Within r²SCAN, LaRhSi in I41md is found to have an atomic volume of 21.8 Å³/atom.

Within r²SCAN, CaY2Pd in Cmcm is found to have an atomic volume of 29.1 Å³/atom.

MoRuP in Pnma was studied in r²SCAN, where its atomic volume equals 13.5 Å³/atom.

Within r²SCAN, DyNi4P2 in P42/mnm is found to have an atomic volume of 12.7 Å³/atom.

Within r²SCAN, CoNiP in F-43m is found to have an atomic volume of 11.5 Å³/atom.

ThTc2 in R-3m was studied in GGA-PBE, where its atomic volume equals 19.6 Å³/atom.

Within LDA, VCr4Ge3 in I4/mcm is found to have an atomic volume of 12.2 Å³/atom.

sodium ferrate(V) (Na3FeO4) in C2/m was studied in r2SCAN+U, where its atomic volume equals 10.8 Å³/atom.

Within r2SCAN+rVV10, BaCa4Te5 in P6_3/mmc is found to have an atomic volume of 34.1 Å³/atom.

gallium(II) sulfide (GaS) in R-3m was studied in HSE06+D3, where its atomic volume equals 20.9 Å³/atom. In experiments on GaS (P63/mmc), the volume is 21.57 Å³/atom (diffraction).

HoOsSi in Pnma was studied in r²SCAN, where its atomic volume equals 17.6 Å³/atom.

Within r2SCAN+rVV10, ZrBiH in P-6m2 is found to have an atomic volume of 17.2 Å³/atom.

orthorhombic barium metasilicate was studied in r2SCAN+rVV10, where its atomic volume equals 15.8 Å³/atom.

Within r2SCAN+rVV10, La3Ni4Ge2Si2 in I4/mmm is found to have an atomic volume of 18.4 Å³/atom.

Ca3Au in Pnma was studied in GGA-PBE, where its atomic volume equals 33.1 Å³/atom. When it is measured, the volume is 33.03 Å³/atom (diffraction).

RbAu4Sn5 in P-6m2 was studied in r²SCAN, where its atomic volume equals 26.8 Å³/atom.

bismuth pyrotitanate (Bi2Ti2O7) in Fd-3m was studied in r²SCAN, where its atomic volume equals 12.5 Å³/atom.

Within r²SCAN, Na4Mg3Sb2O10 in P-1 is found to have an atomic volume of 11.7 Å³/atom.

Within r2SCAN+rVV10, ZrPSe in P4/nmm is found to have an atomic volume of 19.6 Å³/atom.

Within r²SCAN, CaAuAl2 in Cmcm is found to have an atomic volume of 20.1 Å³/atom.

AgAuBe68 in P3 was studied in r²SCAN, where its atomic volume equals 8.3 Å³/atom.

Within r2SCAN+rVV10, Ba2Zn in I4/mmm is found to have an atomic volume of 42.4 Å³/atom.

NaLi2Sb in Fm-3m was studied in r2SCAN+rVV10, where its atomic volume equals 19.5 Å³/atom.

ThIr in Cmcm was studied in r²SCAN, where its atomic volume equals 23.4 Å³/atom.